Calculated properties

At the HSE06 hybrid DFT level, Mn2 O8 P2 Zn1 (C2/c) shows a computed energy gap of 4.24 eV.

According to r²SCAN+U, Ag1 Cl5 Cs1 Pu1 (C2/c) has a computed energy gap of 1.94 eV.

According to r²SCAN+rVV10, Al1 Ga1 Mn1 Se4 (I-4) has a computed energy gap of 2.23 eV.

According to HSE06 hybrid DFT, B2 Ba2 O5 (P2<sub>1</sub>/c) has a computed energy gap of 5.70 eV.

According to HSE06 hybrid DFT, Be1 Cl3 H4 N1 (P1) has a computed energy gap of 6.66 eV.

At the HSE06 hybrid DFT level, Ca2 Ge3 Pd1 Pt4 (P-4m2) shows a computed energy gap of 0.00 eV.

According to r2SCAN meta-GGA, Ba2 Nb1 O6 Pr1 (P2<sub>1</sub>/c) (remark: 4f levels left out) has a computed energy gap of 3.54 eV.

According to HSE06 hybrid DFT, Br3 Fr6 I2 (C2/m) has a computed energy gap of 0.00 eV.

According to HSE06 hybrid DFT, Cl1 Fr1 H2 (Pmmn) has a computed energy gap of 6.21 eV.

According to HSE06 hybrid DFT, Cu1 O6 Pt1 Ta1 (P4<sub>2</sub>nm) has a computed energy gap of 1.48 eV.

At the HSE06 hybrid DFT level, Ag2 Cs2 Pa1 Se4 (C2/m) shows a computed energy gap of 2.01 eV.

At the r2SCAN meta-GGA level, Bi1 Ca1 O5 Ta1 (Pbca) shows a computed energy gap of 3.58 eV.

According to r2SCAN meta-GGA, Fe1 Ga1 Ni1 Ti1 (F-43m) has a computed energy gap of 0.00 eV.

According to HSE06 hybrid DFT, Co1 Cs1 Li1 Se2 (I-4m2) has a computed energy gap of 2.77 eV.

According to HSE06 hybrid DFT, C<sub>6</sub>H<sub>8</sub>BrN (Pnma) has a computed energy gap of 3.85 eV.

At the HSE06 hybrid DFT level, Y3CuSnSe7 (P63) shows a computed energy gap of 1.93 eV.

According to r²SCAN+U, Al1 O6 Ti2 V1 (P1) has a computed energy gap of 0.90 eV.

At the HSE06 hybrid DFT level, La2Nb2O5S2 (I4/mmm) shows a computed energy gap of 0.00 eV.

At the HSE06 hybrid DFT level, In2 O5 Pb1 (Cmcm) shows a computed energy gap of 1.57 eV.

According to r2SCAN meta-GGA, Ca3Ni4Sn4 (I-43m) has a computed energy gap of 0.00 eV.

At the r²SCAN+U level, Sr2TaWO6 (Fm-3m) shows a computed energy gap of 1.09 eV.

At the HSE06 hybrid DFT level, Cu1 Ni1 Rh1 (P2<sub>1</sub>/m) shows a computed energy gap of 0.00 eV.

Experiment gives CsAuBr3 (I4/mmm) an optical gap of 1.6 eV (distorted perovskite, optical reflectivity). According to HSE06 hybrid DFT, tetragonal CsAuBr3 perovskite has a computed energy gap of 0.74 eV.

According to HSE06 hybrid DFT, Na2BaPtH8 (P-3m1) has a computed energy gap of 2.14 eV.

In experiments on Ni (Fm-3m), the band gap is 0 eV (a metal, no gap). At the HSE06 hybrid DFT level, Ni (R-3m) shows a computed energy gap of 0.00 eV.

Experimentally, Br2 Ni1 (R-3m) has a band gap of 3.5 eV (single crystal, 100 K, photoconductivity). According to HSE06 hybrid DFT, Br2 Ni1 (R-3m) has a computed energy gap of 3.41 eV.

According to HSE06 hybrid DFT, La1 Mn2 O12 Sr3 W2 (P1) has a computed energy gap of 1.31 eV.

At the r²SCAN+U level, CsFeTi2O6 (C2/c) shows a computed energy gap of 2.99 eV.

At the HSE06 hybrid DFT level, Ce2 In1 K3 S6 (C2/m) shows a computed energy gap of 2.55 eV.

According to HSE06 hybrid DFT, Br1 H1 Pb1 Se1 (C2/m) has a computed energy gap of 2.35 eV.

According to HSE06 hybrid DFT, Au1 Ca8 P5 (I-4) has a computed energy gap of 1.69 eV.

At the r²SCAN+rVV10 level, Pt1 Rb1 Se3 U1 (Cmcm) shows a computed energy gap of 0.00 eV.